Computed values

[r2SCAN] Sr5Hg7Ti12O36 (#44): decomposition energy ΔE_d (compound minus competing phases) = 40 meV atom⁻¹, cohesive energy (E_coh) = 5.50 eV atom⁻¹
[r²SCAN, of the electrons alone, at long wavelengths] Hg2As3F (#15): birefringence Δn = 0.705, n = 3.293
[an independent-particle absorption spectrum (r²SCAN+D4, shifted to HSE06's gap)] WO2Cl2 (#44) (remark: on HSE06's gap): Abbe value = 6.6
[r2SCAN] ZrZnGa (#65): V/N = 17 Å^3/atom
[r2SCAN] In3TaF6 (P-1), wavelength: 633, thickness: 10: lowest plasma energy ħω_p over all polarisations = 0.00 eV, E_p,mid/E_p,max of the three principal plasma energies = 0.67, transparency bandwidth above the lowest plasmon energy = 0.22 eV, spectral reflectance at 633 nm = 58 %, −ε_1/ε_2 at 633 nm = 0.34, lightness L* = 82
[r2SCAN] YTaO4 (#36): calculated electronic band gap = 4.1 eV [measured: YTaO4 (phase not stated): optical gap 5.2 eV (luminescence excitation spectrum)]
[anisotropic Eliashberg theory in r²SCAN] krutaite (CuSe2): Tc within anisotropic Migdal-Eliashberg theory at the r2SCAN level = 2.1 K [measured: superconducting temperature 2.4 K (by resistivity and specific heat, on a single crystal)]
[r2SCAN] YSn (#63): calculated electronic band gap = 0.0 eV